## willemite-II Si3N4 in #220, at 15 GPa
DFT-LDA results
remark: doubtful: it includes the strain energy of another functional's geometry
relative enthalpy ΔH vs. the P63/m polymorph: 5.820 meV per atom

## Pt6MoNb in #187
DFT (PBEsol) results
density of electronic states g(E) within roughly 0.2 eV on either side of the Fermi level: 0.593 states/eV per atom

## Sn2SSe3, sheet
HSE06@PBE results
theoretical direct band gap: 1.564 eV

## ordered Mg0.125Zn0.875O in #6, +0.8% biaxial strain in the (010) plane
PET-OMat-S (machine-learned potential) results
strain-induced change in total energy: 0.920 meV per atom
mean in-plane stress (negative in compression): 1.511 GPa

## ZnCd5O6 in #164
SevenNet-0 (machine-learned potential) results
E_form: -1.08 eV atom⁻¹

## MgSnO2 in P4mm
rev-vdW-DF2 results
E_form: -1.93 eV atom⁻¹

## SnGaScMgN4 in #6
PET-OMAD-S (machine-learned potential) results
volume per atom: 13.3 Å3/atom

## Ta2O5 in #65
DFT-LDA results
volume per atom: 13.6 Å3/atom
experiment: Ta2O5 (Pmmm): volume 12.73 Å³/atom (diffraction)

## YAlB2N4 in P3m1
DFT-LDA results
remark: doubtful: it includes the strain energy of another functional's geometry
E_form: -0.68 eV atom⁻¹

## Zn5S3Se2 in R3m, +4.5% shear strain between [11-20] and [1-100]
Stillinger-Weber (force field) results
strain-induced change in total energy: 4.093 meV per atom
shearing stress: 1.405 GPa

## LuCeB6C6 in #160
PW91 results
remark: doubtful
density of electronic states g(E) within roughly 0.4 eV on either side of the Fermi level: 0.450 states/eV per atom

## TiNbN2 in P4/mmm
DFT (PBEsol) results
density ρ: 7.053 g/cm³
average nearest-neighbor distance: 2.148 angstrom
a: 3.041 angstrom
length of lattice vector c: 4.296 angstrom
mean distance between the titanium site and the 6 closest atoms: 2.150 angstrom

## Al3PAs2 in #119, -2.25% uniaxial strain along [100], other dimensions held
HSE06@PBE results
theoretical direct band gap: 2.392 eV

## GaTiLa2S6 in #225
DFT (PBE) results
remark: doubtful: it includes the strain energy of another functional's geometry
E_form: -1.32 eV atom⁻¹

## Ba2ZrTiO6 in P4/mmm, -4.5% biaxial strain in the (001) plane
PBE0 results
theoretical direct band gap: 4.236 eV

## MoSSe in #187
PBE+D3(BJ) results
a: 3.210 angstrom
length of lattice vector c: 12.40 angstrom
density ρ: 6.211 g/cm³
average nearest-neighbor distance: 2.464 angstrom

## ordered Ga0.75Al0.25N in #166, +0.75% biaxial strain in the (0001) plane
PBE+D4 results
electron effective mass m*: 0.25 m0

## MoSiC2 in #156
DFT (PBEsol) results
remark: doubtful
density of electronic states g(E) within roughly 0.2 eV on either side of the Fermi level: 0.273 states/eV per atom

## SnTiS2Se2 in #156
PBE0 results
remark: doubtful: the step to a band edge, which was taken from another method's bands, may not hold here
theoretical band gap E_g: 1.43 eV

## Y3AlO6 in R3
PBE0@PBE results
theoretical direct band gap: 7.103 eV

## MnLi2N2 in #164, +1.5% uniaxial strain along [1-100]
r2SCAN meta-GGA results
net spin moment: 0.60 μB/atom

## ordered Cd0.5Zn0.5F2, ultrathin sheet, +3.6% uniaxial strain along a shortest lattice vector, other dimensions held
DFT (PBEsol) results
remark: doubtful
direction-averaged hole mass m_h (harmonic mean): 2.932 m0

## AlLiPI in #186, +1% biaxial strain in the (0001) plane
DFT (PBEsol) results
strain-induced change in total energy: 0.900 meV per atom
mean in-plane stress (negative in compression): 0.582 GPa

## Ge2ZrTiO6 in #25
mBJ results
remark: doubtful
direction-averaged hole mass m_h (harmonic mean): 0.778 m0